Simulation summary

| formula | symmetry | method | V/N [Å3/atom] | experimental value |
|---|---|---|---|---|
| H6 Na4 Ru1 | P4/mnc, tetragonal | r²SCAN | 13.3 | - |
| Cu4NiMn7O16 | C2221 | r2SCAN+U | 10.3 | - |
| Li1 Sb1 Te2 | R-3m, rhombohedral | r2SCAN+rVV10 | 28.1 | - |
| Al2 Ir1 Nb3 | P6/mmm, hexagonal | r²SCAN | 16.4 | - |
| Ga1 O12 Sc1 W3 | P213, cubic | GGA-PBEsol | 18.1 | - |
| titanium(IV) nitride | Pm-3m, cubic | r²SCAN | 10.1 | - |
| As3 B1 O6 | P-1, triclinic | HSEsol | 16.3 | - |
| N3 Ta1 Th1 | R3m, rhombohedral | r²SCAN | 13.7 | - |
| Ge2 Ir1 Ni1 | Pmn21, orthorhombic | r2SCAN+rVV10 | 14.4 | - |
| Hf12 N13 | R-3, rhombohedral | GGA-PBEsol | 11.7 | - |
| sodium orthoniobate | I-43m, cubic | r²SCAN | 12.1 | Na3NbO4 (C2/m): volume = 12.16 Å³/atom (20 K, diffraction) |
| TiZn16Sn8Si7P32 | P-4 | r2SCANh | 20.8 | - |
| Ba1 Hf6 N8 | P-31m, trigonal | r²SCAN | 16.9 | - |
| Au3 Cl2 Cs4 K1 | P4mm, tetragonal | r2SCAN+rVV10 | 34.1 | - |
| Si11 Tc6 W42 | Pm, monoclinic | r²SCAN | 15.2 | - |
| Hg1 K3 Pd8 | R3m, rhombohedral | r²SCAN | 19.8 | - |